neptunium(III) fluoride (P6_3/m) by HISS => magnetic moment 1.00 μB/atom
dinickel trioxide (Cmcm) by AM05 => magnetic moment 0.36 μB/atom
MnO6WZn2 (P1), spins 120° spiral by BLYP => magnetic moment 0.00 μB/atom
PuCd3 (Pm-3m) by r2SCAN (remark: not the ground state) => magnetic moment 0.00 μB/atom
Mn4Pt2CuAu (C222) by BEEF-vdW => magnetic moment 0.02 μB/atom
Mo2FeGaN (P4/mmm) by LDA => magnetic moment 0.27 μB/atom
CoCuRhW (F-43m) by MGGAC (remark: doubtful) => magnetic moment 0.28 μB/atom
I6Li2Re (P-31m) by HSE06 (remark: not the ground state) => magnetic moment 0.33 μB/atom
AsNpTe (P4/nmm), +3% uniaxial strain along [001], other dimensions held by BEEF-vdW => magnetic moment 1.22 μB/atom
Fe8MnNi3 (Pmmm) by PBEsol+SOC => magnetic moment 2.08 μB/atom
CoHfMnPt (Pmmm), +1% biaxial strain in the (001) plane by r2SCAN-L => magnetic moment 0.96 μB/atom
SSeU (Pnma), +1.5% uniaxial strain along [100] by PBEsol+SOC => magnetic moment 0.52 μB/atom [experimental value: SSeU (Pnma): net moment = 0.363 μB/atom (at 2 K, by SQUID magnetometry, on a single crystal)]
wurtzite-stannite Cu2MnSe4Si by r2SCAN => magnetic moment 0.62 μB/atom
FeRh2Se4 (P-1) by r2SCAN => magnetic moment 0.00 μB/atom
MnO3Zn (Cmcm) by r2SCAN => magnetic moment 0.60 μB/atom
LaMnP2 (R-3m), on the lattice of LaTiP2 by HSE06 => magnetic moment 0.94 μB/atom
GaIr4Mn3 (Pmmm), -2.4% biaxial strain in the (001) plane by HSE06 => magnetic moment 1.42 μB/atom
Mo4MnGaSe8 (F-43m), -3% biaxial strain in the (111) plane, other dimensions held by HSE06 => magnetic moment 0.29 μB/atom
nickel monoxide (I4/m), on the lattice of ZnO by PBEsol => magnetic moment 0.97 μB/atom
Se10Sn4V (P-3m1) by HSEsol => magnetic moment 0.09 μB/atom
Co4FePt6Zn (Pmm2) by r2SCAN => magnetic moment 1.10 μB/atom
europium triiodide (P6_3/m) by PBEsol => magnetic moment 1.51 μB/atom
C2CuN2Se2 (C2/m) by HSE06+D3(BJ) => magnetic moment 0.14 μB/atom
hematite (iron sesquioxide), +3.38% shear strain between [11-20] and [0001] by PBEsol => magnetic moment 0.40 μB/atom [experimental value: unstrained Fe2O3 (α (hematite), R-3c): saturation moment per atom = 0.002 μB (in a saturating field, along perpendicular to [111], weak ferromagnetic moment of canted antiferromagnet)]
Fe2MnSi3 (Cmmm) by PBEsol+SOC => magnetic moment 0.68 μB/atom
GaMn2Nb (Fm-3m), spins alternating (001) planes by AM05 => magnetic moment 0.00 μB/atom
RbPrSe2 (R-3m), at 1 GPa by mBEEF => magnetic moment 0.50 μB/atom
NbCo3 (I4/mmm), at 3 GPa by PBEsol => magnetic moment 0.45 μB/atom [experimental value: NbCo3 (C15, Fd-3m) at ambient pressure: saturation moment per atom = 0.128 μB]
CoPd7 (I4/mmm) by LDA => magnetic moment 0.48 μB/atom
cesium tetrafluoromanganate(II) (I4/mmm) by rSCAN => magnetic moment 0.71 μB/atom
CoCu3Ni12 (P4/mmm) by PBEsol => magnetic moment 0.51 μB/atom
thortveitite-type manganese(II) pyrovanadate by PBEsol+U => magnetic moment 0.91 μB/atom